Computed values

Crystal & Symmetry & Case & Functional & Remark & Result & measured \\
\hline
CsCl-type LiPd & Pm-3m & +3% biaxial strain in the (111) plane, other dimensions held & hybrid DFT (HSE06) & - & lowest optical phonon at the zone centre (negative if imaginary) 319.0 cm⁻¹ & - \\
B3 AlSb & - & uniaxially strained by -1% along [110] & PET-MAD-S 1.6 (machine-learned potential) & - & volume 29.4 Å³ per atom & unstrained AlSb (F-43m): volume 28.86 Å³/atom (diffraction) \\
KIBr$_{2}$ & No. 194 & - & rSCAN & doubtful: it includes the strain energy of another functional's geometry & formation energy -1.15 eV per atom & - \\
Mg$_{2}$GeZn$_{2}$O$_{5}$ & No. 160 & - & DFT-PBEsol & without LO-TO splitting & highest zone-center phonon frequency 584 cm⁻¹ & - \\
Zr$_{2}$ZnIn & No. 123 & - & hybrid DFT (HSE06) & - & computed band gap 0.00 eV & - \\
TlNbO3 & R3m & - & hybrid DFT (HSE06) & - & computed band gap 2.36 eV & - \\
zircon-type ScVO$_{4}$ & - & external pressure of 6 GPa & HSE06+BSE & - & binding energy of the lowest direct exciton 0.465 eV; refractive index at 589 nm with excitons 2.314 & - \\
ScZnAlO$_{4}$ & No. 74 & at the lattice parameters of ScZnGaO$_{4}$ & evGW0@r²SCAN & - & computed smallest direct gap 5.613 eV & - \\
Na$_{2}$Al$_{2}$P$_{2}$S & No. 12 & - & hybrid DFT (HSE06) & - & computed band gap 2.90 eV & - \\
K$_{4}$CaSnSe$_{2}$Te$_{2}$ & No. 6 & at the lattice parameters of K$_{4}$SnPbSe$_{2}$Te$_{2}$ & DFT (r2SCAN) & - & static dielectric constant 9.4 & - \\
MoSi2-type Au$_{2}$Al & No. 139 & ε$_{biax}$ = +3% in the (110) plane, all other strains zero & DFT-PBEsol & - & lowest optical phonon at the zone centre (negative if imaginary) 61.58 cm⁻¹ & - \\
fluorite-type NiSi$_{2}$ & - & - & PBEsol+DMFT & - & largest lasting moment of a d shell in the paramagnet 0.018 μB; largest instantaneous moment of a d shell 0.971 μB; mass enhancement of the quasiparticles 1.061 & - \\
Pd7In & I4/mmm & +3% uniaxial strain along [100], other dimensions held & hybrid DFT (HSE06) & - & density of states within about 0.2 eV of the Fermi level 0.781 states/eV per atom; energy relative to the unstrained cell 7.227 meV/atom; uniaxial stress, positive in tension 4.682 GPa & - \\
Mg$_{3}$Zn$_{2}$Se$_{5}$ & No. 119 & - & DFT (r2SCAN) & - & lowest optical phonon at the zone centre (negative if imaginary) 50.83 cm⁻¹ & - \\
NbRu$_{2}$CN$_{2}$ & No. 38 & - & DFT-PBEsol & - & volume 10.0 Å³ per atom & - \\
CoPdNi$_{2}$N & No. 123 & - & MACE-MPA-0 (machine-learned potential) & - & lowest optical phonon at the zone centre (negative if imaginary) 89.19 cm⁻¹ & - \\
BaRuAs & No. 129 & - & DFT (LDA) & doubtful: it includes the strain energy of another functional's geometry & formation energy -0.64 eV per atom & - \\
Nb4InC2O & P-6m2 & - & DFT-PBEsol & - & elastic constant C33 322.2 GPa; elastic constant C44 76.12 GPa; Poisson's ratio (Hill average) 0.302; longitudinal speed of sound in a polycrystal 6.261 km/s; transverse speed of sound in a polycrystal 3.333 km/s; elastic Debye temperature 466.7 K & - \\
Ba$_{4}$SSe$_{3}$ & No. 123 & - & DFT (LDA) & - & formation energy -2.13 eV per atom & - \\
CaSb$_{2}$O$_{6}$ & No. 12 & - & DFT (r2SCAN) & - & static dielectric constant 9.7 & - \\
In5AlN3P3 & P3m1 & - & hybrid DFT (HSE06) & - & lowest optical phonon at the zone centre (negative if imaginary) 36.28 cm⁻¹ & - \\
ZnHgSi2O6 & R3 & - & HSE12+SOC & - & mean electron effective mass 0.36 electron masses & - \\
LaFBrI & R3m & - & rVV10 & doubtful & mean electron effective mass 1.94 electron masses & - \\
ScRhAgAu & Pmmm & - & hybrid DFT (HSE06) & - & computed band gap 0.00 eV & - \\
HfRu2In & P4/mmm & - & PET-OMat-S (machine-learned potential) & without LO-TO splitting & highest zone-center phonon frequency 225 cm⁻¹ & - \\
Sr$_{2}$SbSnP & No. 11 & - & PET-MAD-S 1.6 (machine-learned potential) & - & volume 33.7 Å³ per atom & - \\
Rb$_{4}$Li$_{2}$BiSb & No. 38 & uniaxially strained by +1.5% along [001] & HSE12 & without LO-TO splitting & highest zone-center phonon frequency 423 cm⁻¹ & - \\
InSnCu$_{4}$ & No. 216 & - & MACE-MPA-0 (machine-learned potential) & - & bulk modulus 84 GPa & - \\
CGeSi$_{4}$ & No. 44 & - & DFT (r2SCAN) & - & density of states within about 0.2 eV of the Fermi level 0.037 states/eV per atom; shear modulus (Hill average) 80.22 GPa; Young's modulus (Hill average) 194.5 GPa; Poisson's ratio (Hill average) 0.212; Vickers hardness (empirical estimate) 12.11 GPa; longitudinal speed of sound in a polycrystal 8.217 km/s & - \\
TaTiSi$_{2}$ & No. 31 & - & HISS & - & density of states within about 0.2 eV of the Fermi level 0.365 states/eV per atom & - \\
SrNiCu2 & R3m & - & DFT (r2SCAN) & - & density of states within about 0.2 eV of the Fermi level 0.454 states/eV per atom; mean Fermi velocity 5.499 10⁵ m/s; Drude plasma energy (mean over directions) 4.945 eV; Drude plasma energy (in the basal plane) 5.567 eV; Drude plasma energy (along c) 3.375 eV; resistivity times mean free path, ρλ (mean over directions) 13.75 10⁻¹⁶ Ω m² & - \\
orthorhombic RuB$_{2}$ & - & biaxial ε$_{∥}$ = +1%, (010) plane & hybrid DFT (HSE06) & - & computed band gap 0.00 eV & unstrained RuB2 (Pmmn): band gap 0 eV (a metal, no gap) \\